compound & space group & case & experimental value & theory & remark & result \\
\hline
Zr2Sn2Se5S3 & - & sheet & - & GGA-PBEsol & - & mean distance to the closest neighbouring atom 2.596 Å; vertical height h between the lowest and highest atoms 3.292 Å; unit-cell edge length a 7.395 Å; b lattice parameter 7.522 Å; average distance d$_{avg}$ from S to the 3 nearest atoms 2.579 Å; average distance d$_{avg}$ from Se to the 3 nearest atoms 2.702 Å \\
Sc2In2AlN5 & C2/m & (100) surface, 9.1 Å film & - & r²SCAN & - & mean distance to the closest neighbouring atom 2.116 Å; film thickness (nucleus to nucleus) 8.184 Å; smallest interatomic separation 1.871 Å \\
wurtzite zinc monoxide & - & (10$\bar{1}$0)-oriented surface, 5.7 Å slab & ionisation energy 7.82 eV ((10-10) face) & HSE06@PBE & - & E$_{vac}$ − E$_{VBM}$ 7.31 eV \\
AgTlTe & Pnma & - & volume 27.44 Å³/atom (diffraction) & r²SCAN & - & V/N 28.5 Å^3/atom \\
Mg2ZnO3 & Immm & Ga substituting for Zn, 1 in 5 & - & GGA-PBE & - & energy of substitution 1.31 eV \\
TaSnSe4 & P-3m1 & neutral Se-on-Sn antisite, 24-atom cell, from the pure elements & - & optB88-vdW & doubtful: it includes the strain energy of another functional's geometry & defect formation energy 1.01 eV \\
CdZn$_3$S$_3$Se & Cm & - & - & Stillinger-Weber (force field) & - & V/N 21.8 Å^3/atom \\
silicon(IV) oxide (SiO$_2$) & I$\bar{4}$ & (110)-oriented surface, 12.5 Å slab & SiO2 (amorphous): ionisation energy 9.4 eV & r²SCAN & - & E$_{vac}$ − E$_{VBM}$ 8.45 eV \\
GaSn & I-4m2 & - & - & GGA-PBE & - & V/N 23.8 Å^3/atom \\
In3As2Sb & I-4m2 & Te substituting for Sb, 1 in 5 & - & MACE-MPA-0 (machine-learned potential) & - & energy of substitution -0.20 eV \\
In & Im-3m & (001) surface, 9.3 Å film & In (I4/mmm): mean surface energy 0.674 J/m² (high temperature, near melting point) & PET-MAD-S 1.6 (machine-learned potential) & - & surface formation energy 0.46 J m⁻² \\
ordered GaTe$_{0.25}$Se$_{0.75}$ & P3m1 & substitutional mercury on the gallium site (Hg$_{Ga}$) (site 2 of 4), on 1 of 16 sublattice sites & - & PBE+D3(BJ) & - & energy of substitution 1.03 eV \\